| Compound | Symmetry | System | Method | Remark | Result | experiment |
|---|---|---|---|---|---|---|
| zirconium nickel oxide (Zr<sub>3</sub>NiO) | Cmcm, no. 63 | under uniaxial strain of -0.5% in the [100] direction | r²SCAN | - | lattice parameter along the a axis 3.318 Å; b-axis length 10.97 Å; c-axis lattice parameter 8.798 Å; D<sub>calc</sub> 7.227 g/cm^3; mean NN distance 2.364 Å; minimum first-shell coordination distance d<sub>min</sub> of Ni 2.646 Å | - |
| Ge<sub>2</sub>Te<sub>5</sub> | C2/m, no. 12 | - | PBEsol | - | ΔH<sub>f</sub> 0.01 eV per atom | - |
| rubidium tantalum bromide (Rb<sub>2</sub>TaBr<sub>6</sub>) | Fm-3m, no. 225 | - | PET-MAD-S 1.6 (machine-learned potential) | - | longitudinal sound velocity v<sub>l</sub> (polycrystalline) 2.244 km s⁻¹; transverse elastic wave velocity in the polycrystal 1.256 km s⁻¹; elastic Debye temperature θ<sub>D</sub> 129.9 K | - |
| WIrCo2 | Cmcm | +1.6% biaxial strain in the (010) plane | PBEsol+SOC | - | electronic DOS in a window of about ±0.2 eV centered on the Fermi energy 0.816 states/eV per atom; largest atomic spin magnetic moment 0.334 Bohr magnetons; highest atom-resolved orbital moment m<sub>L</sub> in absolute value 0.014 Bohr magnetons | - |
| 1T-platinum diselenide | - | strained +1.8% in shear between [1-100] and [11-20] | HSE06+D3(BJ) | - | electronic DOS in a window of about ±0.2 eV centered on the Fermi energy 0.069 states/eV per atom | - |
| TaVP<sub>2</sub>O<sub>10</sub> | P4mm, no. 99 | 6 GPa | PBEsol | - | average volume per atom 11.0 Å³ per atom | - |
| B<sub>7</sub>Bi<sub>3</sub>As<sub>2</sub>Sb<sub>2</sub> | R3m, no. 160 | - | ωB97X | doubtful: the k-mesh, or the interpolation on it, may be too coarse | calculated minimum direct energy gap 9.148 eV | - |
| HfTi<sub>3</sub>C<sub>2</sub>N<sub>2</sub> | R-3m, no. 166 | - | HISS | - | electronic DOS in a window of about ±0.2 eV centered on the Fermi energy 0.237 states/eV per atom | - |
| titanium telluride (Ti<sub>3</sub>Te<sub>4</sub>) | R-3m, no. 166 | - | OFR2 | - | electronic DOS in a window of about ±0.2 eV centered on the Fermi energy 0.881 states/eV per atom | - |
| YIr2P2 | P4/nmm | - | PBEsol | - | electronic DOS in a window of about ±0.2 eV centered on the Fermi energy 0.351 states/eV per atom | - |
| MnFeCo<sub>3</sub>Ni<sub>2</sub>Pd | C2/c, no. 15 | - | HSE06 | - | calculated E<sub>g</sub> 0.00 eV | - |
| CoSn2Si2 | C2/m | - | LDA | - | electronic DOS in a window of about ±0.2 eV centered on the Fermi energy 0.485 states/eV per atom | - |
| cadmium aluminum telluride (CdAl<sub>2</sub>Te<sub>4</sub>) | P-42m, no. 111 | - | r2SCAN+rVV10 | - | calculated minimum direct energy gap 1.938 eV | - |
| Au2SiSTe2 | I4mm | - | PBEsol | doubtful | electronic DOS in a window of about ±0.2 eV centered on the Fermi energy 0.448 states/eV per atom | - |
| CrTi<sub>3</sub>C<sub>2</sub>N<sub>2</sub> | P-6m2, no. 187 | lattice parameters set to CrMo<sub>3</sub>C<sub>2</sub>N<sub>2</sub> values | r²SCAN | - | electronic DOS in a window of about ±0.2 eV centered on the Fermi energy 0.672 states/eV per atom | - |
| strontium copper tin germanide (SrCuSn<sub>2</sub>Ge) | I4mm, no. 107 | - | PET-OMat-S (machine-learned potential) | - | bulk elastic modulus 51 GPa | - |
| CN | Pnnm, no. 58 | 16 GPa | TASK | doubtful: the k-points may have missed a band edge, or a crossing of bands | calculated E<sub>g</sub> 4.54 eV | - |
| cesium hafnium bromide (CsHfBr<sub>3</sub>) | P6<sub>3</sub>/mmc, no. 194 | - | LDA | - | average volume per atom 29.0 Å³ per atom | - |
| 3R-silver indium oxide | - | strained +2.4% in shear between [11-20] and [0001] | BLYP+D3 | - | calculated minimum direct energy gap 1.053 eV | unstrained AgInO2 (3-layer polytype, R-3m): smallest direct gap = 3.0 eV (powder, diffuse reflectance) |
| YRu12B6 | R-3m | - | r2SCAN+SOC | - | average volume per atom 12.3 Å³ per atom | - |
| C<sub>2</sub>H<sub>6</sub>Mg | P2<sub>1</sub>/c, no. 14 | lattice parameters set to C<sub>2</sub>H<sub>6</sub>Zn values | r2SCAN+D3(BJ)-ATM+SOC | - | hole effective mass (harmonic mean over directions) 2.021 m₀ | - |
| calcium zinc arsenide (CaZnAs) | C2/m, no. 12 | - | PBEsol | - | transverse elastic wave velocity in the polycrystal 2.441 km s⁻¹; elastic Debye temperature θ<sub>D</sub> 289.3 K | - |
| Hf<sub>3</sub>S<sub>5</sub>Se | Cm, no. 8 | strained +1.5% in shear between [010] and [100] | PET-MAD-S 1.6+D3(BJ) (machine-learned potential) | - | E(ε) − E(0) 0.333 meV atom⁻¹; shear component of the stress tensor 0.308 GPa | - |
| platinum palladium germanide (Pt<sub>3</sub>PdGe<sub>4</sub>) | Pm, no. 6 | lattice parameters set to Pt<sub>3</sub>NiGe<sub>4</sub> values | PET-OMat-S (machine-learned potential) | - | VRH shear modulus G 51.53 GPa; isotropic Young's modulus in the Voigt–Reuss–Hill (VRH) scheme 140.2 GPa; Poisson's ratio (Voigt–Reuss–Hill average) 0.361; longitudinal sound velocity v<sub>l</sub> (polycrystalline) 4.320 km s⁻¹; transverse elastic wave velocity in the polycrystal 2.017 km s⁻¹; elastic Debye temperature θ<sub>D</sub> 267.8 K | - |
| PdCu4Ag | F-43m | - | PBEsol | - | ΔH<sub>f</sub> 0.01 eV per atom | - |
| intermetallic HfFe<sub>4</sub>Zr | F-43m, no. 216 | under uniaxial strain of -1% in the [001] direction | r2SCAN+rVV10 | - | electronic DOS in a window of about ±0.2 eV centered on the Fermi energy 0.531 states/eV per atom; spin polarization around the Fermi energy 3.70 %; largest atomic spin magnetic moment 2.443 Bohr magnetons; orbital magnetic moment μ<sub>L</sub> of the most magnetic species 0.047 Bohr magnetons; E(ε) − E(0) 0.925 meV atom⁻¹; longitudinal stress in uniaxial tension (+) or compression (−) -2.026 GPa | - |
| Y<sub>4</sub>SnGeSe<sub>2</sub> | P2/m, no. 10 | - | r²SCAN | - | D<sub>calc</sub> 5.576 g/cm^3; mean NN distance 2.938 Å; lattice parameter along the a axis 7.294 Å; b-axis length 4.176 Å; c-axis lattice parameter 7.302 Å; β (conventional cell) 109.3 degrees | - |
| Nb2BiS6 | C2/m | - | optB88-vdW | - | electronic DOS in a window of about ±0.2 eV centered on the Fermi energy 0.170 states/eV per atom | - |
| L21 ZrPd<sub>2</sub>In | - | - | rMS-RPBEl | - | ΔH<sub>f</sub> -0.76 eV per atom | - |
| Cd<sub>2</sub>SnGeAs<sub>2</sub>Sb<sub>2</sub> | P1, no. 1 | lattice parameters set to Cd<sub>2</sub>SnPbAs<sub>2</sub>Sb<sub>2</sub> values | r²SCAN | - | mean NN distance 2.652 Å; avg. NN distance at the Ge site (4 neighbors) 2.626 Å | - |
| cobalt nickel silicide (Co<sub>3</sub>Ni<sub>2</sub>Si<sub>5</sub>) | P4/mmm, no. 123 | - | LDA+SOC | - | electronic DOS in a window of about ±0.2 eV centered on the Fermi energy 0.650 states/eV per atom; largest atomic spin magnetic moment 0.381 Bohr magnetons; highest atom-resolved orbital moment m<sub>L</sub> in absolute value 0.013 Bohr magnetons | - |
| tin titanium bromide (SnTiBr<sub>6</sub>) | C2/m, no. 12 | lattice parameters set to SnZrBr<sub>6</sub> values | PET-OMat-S+D3(BJ) (machine-learned potential) | - | bulk elastic modulus 12 GPa | - |